Computed values

WReTe$_{4}$ (space group Cm) by DFT-LDA => DOS near E$_{F}$ (about ±0.2 eV) 0.370 states/eV per atom
2H-MoTe2 (space group P63/mmc) by DFT-LDA => calculated E$_{g}$^dir 0.983 eV; vs observed: smallest direct gap 1.06 eV (roughly, as the A exciton's energy, at an unstated temperature, by spectroscopic ellipsometry, on exfoliated multilayer flakes)
β1-Ni$_{3}$Si by DFT-LDA => bulk modulus K 265 GPa
BaLa$_{2}$MnO$_{5}$ (space group I4/mcm) by PBE+U => net spin moment 0.00 μB per atom
CaCu$_{2}$O$_{2}$ (space group I4$_{1}$/amd), (001)-plane biaxial strain: -2% by DFT (PBEsol) => calculated E$_{g}$^dir 1.256 eV
PbSi$_{7}$C$_{8}$ (space group P3m1) by PET-MAD-S 1.6 (machine-learned potential) => lowest zone-centre optic mode frequency (negative when imaginary) 61.22 1/cm
AgNiCu2 (space group R-3m) by DFT (PBEsol) => V/N 12.5 Å³ per atom
η2-AlCu, initial structure: P$\bar{1}$ by DFT (PBE) => formation enthalpy -0.23 eV/atom; vs observed: formation enthalpy -9.8 kcal/mol (298 K)
ordered Sn$_{0.5}$Ge$_{0.5}$Se$_{2}$ (space group P2/m), under uniaxial strain of +1% in the [001] direction by PBE+D3(BJ) => a 5.898 Å, b-axis length 3.713 Å, c-axis lattice parameter 6.530 Å, density 5.890 g/cm³, mean nearest-neighbor separation 2.624 Å, minimum first-shell coordination distance d$_{min}$ of Ge 2.602 Å
TiVWN3 (space group P3m1) by DFT-LDA => calculated energy band gap 0.00 eV
B2NP (space group Pmm2), at 1 GPa by rev-vdW-DF2 => longest B–X distance (X = first-shell neighbor) 1.554 Å, (V − V$_{0}$)/V$_{0}$ -3.278 %
LuCr$_{6}$Si$_{6}$ (space group P6/mmm) by DFT (PBE) => net spin moment 0.00 μB per atom
Al2BiLa3O9 (space group P4/mmm, tetragonal) by DFT (r2SCAN) (remark: doubtful) => DOS near E$_{F}$ (about ±0.4 eV) 0.253 states/eV per atom
TaVO$_{5}$ (space group Pm), P = 12 GPa by rSCAN => calculated energy band gap 1.60 eV
PbZrO$_{3}$ (space group Pnma), under uniaxial strain of +2% in the [010] direction by DFT (PBEsol) => V/N 14.0 Å³ per atom; vs observed: unstrained PbZrO3 (Pbam): volume 14.27 Å³/atom (100 K, diffraction)
LiPbAlAs$_{2}$ (space group Pmmm) by PBE+D3(BJ) => calculated energy band gap 0.00 eV